{"compound": "wurtzite GaSb", "space_group": "P63mc", "method": "PET-MAD-S 1.6 (machine-learned potential)", "remark": "without LO-TO splitting", "highest optical phonon frequency at Γ [cm-1]": 222, "lab value": "GaSb (F-43m): highest zone-centre phonon 226 cm⁻¹ (by Raman scattering, on a bulk sample)"}